With PBE, we obtain for a thin (101̄0)-oriented layer of InP (roughly 10 angstroms thick) a lattice constant a of 3.884 Å, a lattice constant b of 6.616 Å, a mean distance to the nearest neighbour of 2.753 Å and a height between the outermost atoms of 9.061 Å. Calculations on GaAl₂N₃ (Cm, no. 8) with PBEsol yield a lattice constant a of 16.28 Å, a lattice constant b of 3.135 Å, a lattice constant c of 5.061 Å, a density of 4.260 g/cm³, a mean distance to the nearest neighbour of 1.900 Å and a β of the conventional cell of 90.03 °. With PBEsol, we obtain for a P(O) center (next to 1 Al and 2 Ga) in GaAlO₃ (Cm, no. 8) (with 8.33% phosphorus) a lattice constant a of 12.66 Å, a lattice constant b of 3.086 Å, a lattice constant c of 5.703 Å, a mean distance from the doped site to its 3 nearest neighbours of 2.180 Å and a change in volume per atom of 8.447 %. With PBEsol, we obtain for Hg substituting for Al in ScZnAlO4 (R3m) (1 in 4) a lattice constant a of 3.285 Å, a mean distance from the doped site to its 5 nearest neighbours of 2.146 Å and a change in volume per atom of 4.496 %. Calculations on wurtzite ZnTe with PBEsol yield a lattice constant a of 4.280 Å, a lattice constant c of 7.046 Å, a density of 5.732 g/cm³, a mean distance to the nearest neighbour of 2.627 Å and a shortest distance between two atoms of 2.627 Å. Experiment gives ZnTe (P63mc) a = 4.31, c = 7.09 Å (hexagonal high-temperature form, high-temperature form, above 430 C). Experiment gives ZnTe (cubic, F-43m) a density of 5.636 g/cm³ (single crystal, 298 K). With r2SCAN, we obtain for Th₂Zn (I4/mcm, no. 140) a lattice constant a of 7.637 Å, a lattice constant c of 5.537 Å, a density of 10.89 g/cm³, a mean distance to the nearest neighbour of 3.051 Å and a mean distance from Th to its 15 nearest neighbours of 3.598 Å. Experimentally, Th2Zn (I4/mcm) has a = 7.6, c = 5.64 Å (CuAl2 type (C16), X-ray powder diffraction). Calculations on SnGeSTe (R3m, no. 160) with r2SCAN yield a lattice constant a of 4.132 Å and a lattice constant c of 21.82 Å. With LDA, we obtain for a Pb(In) center (site 1 of 5) in In₅AlAs₆ (P3m1, no. 156) (1/15 substitution) a lattice constant a of 4.224 Å, a lattice constant c of 20.73 Å, a mean distance from the doped site to its 4 nearest neighbours of 2.724 Å and a change in volume per atom of 1.230 %. With r2SCAN, we obtain for a Bi(Se) center in zinc-blende HgSe (F4̄3m, no. 216) (1/16 substitution) a lattice constant a of 6.216 Å, a mean distance from the doped site to its 4 nearest neighbours of 2.792 Å and a change in volume per atom of 1.568 %. Calculations on a La(Ba) center in bcc Ba (1/32 substitution) with PBEsol yield a lattice constant a of 4.857 Å, a mean distance from the doped site to its 8 nearest neighbours of 4.088 Å and a change in volume per atom of -1.750 %. With r2SCAN, we obtain for NaCl-type SrS a lattice constant a of 6.047 Å, a density of 3.596 g/cm³, a mean distance to the nearest neighbour of 3.023 Å and a shortest distance between two atoms of 3.023 Å. Measurements on it find a = 6.02 Å and a density of 3.7 g/cm³ (NaCl type). Calculations on an Al(Cd) center in CdZnS₂ (P4̄m2, no. 115) (1/8 substitution) with r2SCAN yield a lattice constant a of 3.967 Å, a lattice constant c of 5.667 Å, a mean distance from the doped site to its 4 nearest neighbours of 2.292 Å and a change in volume per atom of -0.158 %.